{"compound": "Ti₃RuO₈", "space_group": "No. 47", "method": "r²SCAN", "mean atomic volume [Å^3/atom]": 10}
{"compound": "BaAl₂ThO₆", "space_group": "No. 2", "method": "r²SCAN", "mean atomic volume [Å^3/atom]": 16}
{"compound": "Sc4Ge3", "space_group": "I-43d", "method": "r²SCAN", "mean atomic volume [Å^3/atom]": 20}
{"compound": "Sc3MoO6", "space_group": "Ia-3", "method": "r2SCAN+U", "mean atomic volume [Å^3/atom]": 12}
{"compound": "Cs₂BaIn₄B₄N₄", "space_group": "No. 187", "method": "r2SCAN+rVV10", "mean atomic volume [Å^3/atom]": 24}
{"compound": "Na₇Be₈MnSiO₄(AsO₄)₇", "space_group": "No. 82", "method": "r²SCAN", "mean atomic volume [Å^3/atom]": 12}
{"compound": "Mn₈Ru₆Si₄Bi₅", "space_group": "No. 65", "method": "r²SCAN", "mean atomic volume [Å^3/atom]": 18}
{"compound": "Y₅Zr₂N₆F₂", "space_group": "No. 166", "method": "r2SCAN+rVV10", "mean atomic volume [Å^3/atom]": 14}
{"compound": "AlBPN", "space_group": "No. 156", "method": "HSE06", "mean atomic volume [Å^3/atom]": 11}
{"compound": "Cu₁₇Al₁₆Si₄O₄₂", "space_group": "No. 8", "method": "r2SCAN+U+rVV10", "mean atomic volume [Å^3/atom]": 10}
{"compound": "Sr₄MgZnPt₆F₃₆", "space_group": "No. 1", "method": "r2SCAN0", "mean atomic volume [Å^3/atom]": 14}
{"compound": "Ba₂Mo₂O₄(OH)F₇", "space_group": "No. 1", "method": "r²SCAN", "mean atomic volume [Å^3/atom]": 14}
{"compound": "ZnGa2GeN4", "space_group": "Pmn21", "method": "HSE06", "mean atomic volume [Å^3/atom]": 11}
{"compound": "GaAl", "space_group": "No. 129", "method": "revTPSS", "mean atomic volume [Å^3/atom]": 17}
{"compound": "SrNi₂Zn₃", "space_group": "No. 129", "method": "r2SCAN+rVV10", "mean atomic volume [Å^3/atom]": 18}
{"compound": "Bi₃GaS₆", "space_group": "No. 11", "method": "r2SCAN+rVV10", "mean atomic volume [Å^3/atom]": 24}
{"compound": "La₂Ta₂C₃", "space_group": "No. 12", "method": "r²SCAN", "mean atomic volume [Å^3/atom]": 18}
{"compound": "LiSn2Te3", "space_group": "P4/mmm", "method": "r2SCAN+rVV10", "mean atomic volume [Å^3/atom]": 29}
{"compound": "AuHf₁₅Ti₇NbO₄₈", "space_group": "No. 35", "method": "r²SCAN", "mean atomic volume [Å^3/atom]": 12}
{"compound": "Th₂ZrN₄", "space_group": "No. 55", "method": "r²SCAN", "mean atomic volume [Å^3/atom]": 15}
{"compound": "TlZn₈Te₆Se₃", "space_group": "No. 1", "method": "r2SCAN+rVV10", "mean atomic volume [Å^3/atom]": 27}
{"compound": "Ge₃Te₂O₁₂", "space_group": "No. 14", "method": "HSEsol", "mean atomic volume [Å^3/atom]": 13}
{"compound": "Cd₃₀SnSe₂₁S₁₁", "space_group": "No. 8", "method": "r2SCAN+rVV10", "mean atomic volume [Å^3/atom]": 27}
{"compound": "CdBe₃Se₄", "space_group": "No. 121", "method": "r2SCAN+rVV10", "mean atomic volume [Å^3/atom]": 20}
{"compound": "LiCu₃ZnSi₂S₇", "space_group": "No. 9", "method": "r²SCAN", "mean atomic volume [Å^3/atom]": 18}
{"compound": "W₄Si₈N₁₆F", "space_group": "No. 187", "method": "r²SCAN", "mean atomic volume [Å^3/atom]": 11}
{"compound": "YbCoSi", "space_group": "No. 62", "method": "r²SCAN", "mean atomic volume [Å^3/atom]": 16}
{"compound": "In₂Se₃", "space_group": "No. 157", "system": "no spin", "experimental value": "In2Se3 (R-3m): volume 27.85 Å³/atom (diffraction)", "method": "r2SCAN+rVV10", "mean atomic volume [Å^3/atom]": 28}
{"compound": "Na2TaNbSe2S2", "space_group": "P-6m2", "method": "HSE06", "mean atomic volume [Å^3/atom]": 19}
{"compound": "Nd₇B₈C₈Te₂SeS₂", "space_group": "No. 1", "method": "r2SCAN+rVV10", "mean atomic volume [Å^3/atom]": 15}
{"compound": "BaSr₂TiO₅", "space_group": "No. 130", "method": "r2SCAN+U", "mean atomic volume [Å^3/atom]": 16}
{"compound": "Li₁₉Ga₈C₄₈", "space_group": "No. 164", "method": "r2SCAN+rVV10", "mean atomic volume [Å^3/atom]": 10}